Computed values

Ru3NbO8 in No. 65, P = 4 GPa | r²SCAN | density of states within about 0.4 eV of the Fermi level: 0.486 states/eV per atom
CoIrRu in No. 156 | GGA-PBE | density of states within about 0.4 eV of the Fermi level: 1.190 states/eV per atom | largest spin moment on one atom: 1.381 μB
Sn6Mn6Mg in No. 191, ferromagnetic | revPBE | density of states within about 0.4 eV of the Fermi level: 0.585 states/eV per atom | spin polarisation near the Fermi level: -30.09 % | largest spin moment on one atom: 2.408 μB [measured: Sn6Mn6Mg (P6/mmm): ordered moment = 2.32 μB (powder, for Mn, 2 K, neutron diffraction)]
ZrNbTaHfO8 in No. 35, +2% uniaxial strain parallel to [100] | r²SCAN (remark: doubtful) | density of states within about 0.4 eV of the Fermi level: 0.485 states/eV per atom
Al2RhRu in No. 6 | WC | density of states within about 0.4 eV of the Fermi level: 0.344 states/eV per atom
WMoP2I2 in Pmc21, at 1 GPa | LDA | density of states within about 0.4 eV of the Fermi level: 0.595 states/eV per atom
HfZr2TiN4 in F222 | optB88-vdW | density of states within about 0.4 eV of the Fermi level: 0.374 states/eV per atom
Sn2W2S3Se5 in No. 156, P = 8 GPa | PBE+D3(BJ) | density of states within about 0.4 eV of the Fermi level: 0.297 states/eV per atom
Pt3TaSe8 in No. 10, under biaxial strain of +3.6% in the (100) plane | r²SCAN (remark: doubtful: the average over energy may be far from the value at the Fermi level itself, and can even change the other way) | density of states within about 0.4 eV of the Fermi level: 0.363 states/eV per atom
Cr2CuO4 in No. 227, under biaxial strain of +1.5% in the (111) plane | GGA-PBE (remark: doubtful) | density of states within about 0.4 eV of the Fermi level: 0.515 states/eV per atom | spin polarisation near the Fermi level: 98.67 %
MoWB4 in No. 187 | GGA-PBE | density of states within about 0.4 eV of the Fermi level: 0.287 states/eV per atom
AlMn2ScC in No. 123, without spin polarization | WC | density of states within about 0.4 eV of the Fermi level: 1.011 states/eV per atom
Ga5BN3P3 in No. 8 | GGA-PBEsol | density of states within about 0.4 eV of the Fermi level: 0.058 states/eV per atom
Mo2HfN3 in No. 12 | r2SCAN+rVV10 | density of states within about 0.4 eV of the Fermi level: 0.341 states/eV per atom
TaV2HfN4 in No. 156 | SCAN | density of states within about 0.4 eV of the Fermi level: 0.376 states/eV per atom
magnetite (Fe3O4) in Fd-3m | GGA-PBEsol | density of states within about 0.4 eV of the Fermi level: 0.497 states/eV per atom | spin polarisation near the Fermi level: -65.25 % | largest spin moment on one atom: 3.480 μB [measured: ordered moment = 3.82 μB (for Fe, A site, polarized neutron diffraction)]